First-principles data

Formula  Symmetry  Case  Functional  Remark  Result  lab value
NbCo₂B₄  Immm  -  HSE06  -  ΔEf -0.41 eV atom⁻¹  -
Nb2RuMo  C2/m  -  PET-MAD-S 1.6 (machine-learned potential)  -  polycrystalline shear modulus in the Voigt-Reuss-Hill approximation 69.29 GPa; E_VRH 184.0 GPa; Voigt-Reuss-Hill Poisson ratio ν_VRH 0.328; longitudinal wave velocity of the polycrystalline aggregate 5.256 km s⁻¹; transverse wave speed cT in a polycrystalline solid 2.661 km s⁻¹; Debye temperature from elastic constants 350.7 K  -
YAuInAl4  P4/mmm  -  PBEsol  -  c33 142.3 GPa; c44 18.71 GPa; Voigt-Reuss-Hill Poisson ratio ν_VRH 0.322; longitudinal wave velocity of the polycrystalline aggregate 4.553 km s⁻¹; transverse wave speed cT in a polycrystalline solid 2.331 km s⁻¹; Debye temperature from elastic constants 288.5 K  -
Ca₆Pb₂NF  Fm-3m  -  mBEEF  -  orientationally averaged effective hole mass (harmonic average) 0.086 m_e  -
Zr2VC2N  P-3m1  -  PBEsol  -  mean atomic volume 11.1 Å³ per atom  -
CuRhS₂  R-3m  -  HSE06  -  theoretical band-gap energy 1.73 eV  -
Ti₃GeN₂  P6₃/mmc  -  PBEsol  without LO-TO splitting  top zone-centre optical mode 586 1/cm  -
Mg₂Pd₃Sn  C2/m  -  PBEsol  -  cell parameter a 7.816 Å; lattice parameter b 4.509 Å; cell parameter along the c axis 5.501 Å; density 8.335 g/cm3; mean nearest-neighbour distance 2.730 Å; average distance between Pd and its 8 nearest neighbours 2.758 Å  -
Sr3PbSe4  P4/mmm  -  r2SCAN  -  theoretical band-gap energy 1.62 eV  -
VZnAl₂  I-4m2  -  LAK  -  DOS near EF (about ±0.2 eV) 0.494 states/eV per atom; average Fermi velocity 3.786 10⁵ m/s  -
hcp Ni  P63/mmc  +1.5% shear strain between [1-100] and [11-20]  LDA  -  DOS near EF (about ±0.2 eV) 1.976 states/eV per atom; average Fermi velocity 2.009 10⁵ m/s; spin polarisation near the Fermi level -82.11 %; largest local magnetic moment (spin contribution) 0.640 μB  unstrained Ni (Fm-3m): ordered moment 0.6 μB (for Ni, reduced to saturation at 0 K)
WAu2Ag  P4/mmm  -  PET-MAD-S 1.6 (machine-learned potential)  -  mean atomic volume 17.0 Å³ per atom  -
BaW₂O₆  C2/m  -  HISS+SOC  -  theoretical band-gap energy 3.00 eV  -
Sr₂Cu  Pnnm  constrained to the Sr₂Au lattice  MACE-MPA-0 (machine-learned potential)  without LO-TO splitting  top zone-centre optical mode 126 1/cm  -
TaMo₃Ni₂  Fmm2  -  BEEF-vdW  -  theoretical band-gap energy 0.00 eV  -
Co5PtNi2  I4/mmm  -  N12  -  mean atomic volume 11.1 Å³ per atom  -
Be₂SnSiP₄  I-4  -  PET-OMat-S (machine-learned potential)  -  c44 72.03 GPa; Voigt-Reuss-Hill Poisson ratio ν_VRH 0.213; longitudinal wave velocity of the polycrystalline aggregate 6.981 km s⁻¹; transverse wave speed cT in a polycrystalline solid 4.215 km s⁻¹; Debye temperature from elastic constants 525.2 K  -
MgYNi₂Bi₂  P-3m1  -  PBEsol  -  ΔEf -0.34 eV atom⁻¹  -
ordered Hg₀.₇₅Zn₀.₂₅Te  Pm  -  LDA  -  mean atomic volume 32.3 Å³ per atom  -
InBiS  C2/m  -  r2SCAN+D3(BJ)  -  cell parameter a 12.46 Å; lattice parameter b 4.084 Å; cell parameter along the c axis 7.850 Å; density 6.541 g/cm3; mean nearest-neighbour distance 2.663 Å; average distance between Bi and its 3 nearest neighbours 2.965 Å  -
RbKLi₂Te₂  P4mm  -  PBEsol  -  frequency of the lowest Γ-point optical mode (negative values denote imaginary frequencies) 63.02 1/cm; mean high-frequency relative permittivity 4.615; isotropically averaged refractive index n(λ → ∞) 2.148; signed birefringence (nε − nω) -0.088  -
TiGeO₄  I-4m2  biaxially strained by -2.4% in the (110) plane  SevenNet-l3i5 (machine-learned potential)  -  E_strained − E_unstrained 9.598 meV/atom; mean in-plane stress σ∥ (positive = tensile) -5.722 GPa  -
RbLiCu2Br4  I222  -  vdW-DF-C09  -  me* 0.59 m_e  -
Hf₃Sn₂S₅Se₅  P3m1  -  r2SCAN+D3(BJ)  -  ΔEf -1.23 eV atom⁻¹  -